DFT results

formula; symmetry; case; theory; result; lab value
K2Na3TlO4; Pmc2_1; temperature: 300; r²SCAN; "maximum directional lattice thermal conductivity at room temperature from the Boltzmann transport equation with r2SCAN 1.25 W/m·K; lattice contribution to the thermal conductivity at room temperature (directional average, single isotope per element, r2SCAN + BTE) 1.07 W/m·K; τ_4ph⁻¹/τ_tot⁻¹ for heat-carrying modes (r2SCAN-BTE, T = 300 K) 10 %; mean free path above which phonons carry half of the heat at room temperature (Boltzmann transport, r²SCAN) 14.4 nm"; -
Ca2YS3; P-3m1; -; r²SCAN; net magnetic moment μ 0.00 μ_B/atom; -
1T-platinum diselenide; -; -; r²SCAN+rVV10; average volume per atom 21.2 A^3/atom; volume = 20.18 Å³/atom (diffraction)
Hf2AuSb3; P-4m2; -; r²SCAN; net magnetic moment μ 0.00 μ_B/atom; -